First-principles data

(C₁₆H₁₇ONTe)(C₁₆H₁₇O₂N) (P1, #1), (010) surface plane by r2SCAN+D4 → surface energy 0.08 J/m2
KTi17Ta3C14O10 (P-3m1) by r²SCAN → net moment 0.00 μB/atom
CsRbS (Pnma) by rev-vdW-DF2 → energy of formation -1.13 eV/atom
K₅LiIn₂NHS₅ (P1, #1), gap: HSE06, wavelength: 589, thickness: 500 by r2SCAN+rVV10 with independent particles and HSE06's gap → spread of the onset of absorption between polarisations 0.18 eV, absorption coefficient at 589 nm 0.00 per μm, limiting solar efficiency of a film 500 nm thick 1.6 %, electronic permittivity by independent particles 3.72, Abbe number 16.4
Ta₄Nb₂RhSe₂ (I4/mmm, #139) by rev-vdW-DF2 → volume 18.2 Å³/atom
BaO (I4₁md, #109) by r²SCAN → density 6.26 g/cm³, cohesive energy 5.05 eV/atom; vs measured: BaO (Fm-3m): cohesive energy 983 kJ/mol (298 K, standard enthalpy of atomisation); BaO (halite, Fm-3m): density 6.09 g/cm³ (calculated from molar volume)
Cs₁₅Ca₁₆RhI₁₆Br₃₂ (Cm, #8) by r2SCAN0 → theoretical band gap 4.69 eV
RbHgF₃ (Pnma, #62) by HSE → theoretical band gap 2.61 eV
W₂C (P4/nmm, #129) by vdW-DF-cx → net moment 0.00 μB/atom
ordered Pt₂Ga₀.₅Al₀.₅Ge (Pm, #6) by r²SCAN → shear modulus 59 GPa, Young's modulus 157 GPa
B5O3N3 (P-62m) by DD-RSH-CAM → theoretical band gap 7.36 eV
CuAu-ordered CuGaS₂ (P-4m2, #115) by HSE → theoretical least direct gap 1.79 eV; vs measured: CuGaS2 (I-42d): band gap 2.5 eV (10 K, free-exciton photoluminescence)
TiNbTc (P3m1, #156) by r²SCAN → net moment 0.00 μB/atom
La₄ThSe₄S₄ (I-4, #82) by r2SCAN+rVV10 → bulk modulus 62 GPa
CsC₈Te (Pmmm, #47) by r2SCAN+rVV10 (remark: the magnetic order is undecided) → net moment 0.02 μB/atom
As₂P₂S₇ (11-1) (P2₁/c, #14) by r2SCAN+rVV10 → surface energy 0.16 J/m2
Zr₁₀Ni₄Pt₆In₆Sb₃Te (P1, #1) by r²SCAN → energy above competing phases 24 meV/atom, states at Fermi level 0.40 per eV per atom
Li₂Sr₂Mg₂SiTeSe₂ (P-3m1, #164), neutral vacant Te site by r²SCAN → change of the net moment by a vacancy 0.00 μB
ordered In₀.₅Ga₀.₅F₂ (31-1) (Cc, #9) by r²SCAN → surface energy 0.36 J/m2
Bi₂OS₂ (P4/nmm, #129) by r2SCAN+rVV10 → volume 21.7 Å³/atom
V₁₇S₃₂ (P1, #1) by r²SCAN → net moment 0.43 μB/atom
AgAu₂TaTe₄ (P-42c, #112) by r2SCAN+rVV10 → shear modulus 15 GPa, Young's modulus 38 GPa
Dy₃YSe₆ (R-3, #148), Ca substitutional on Dy by the study of a defect (r2SCAN, against HSE06's band edges, with one trapped carrier's self-interaction removed) → defect's formation energy in mid-gap, under the growth that favours it -0.25 eV
ZnAlAsS (R3m, #160) by r2SCANh → energy of formation -0.84 eV/atom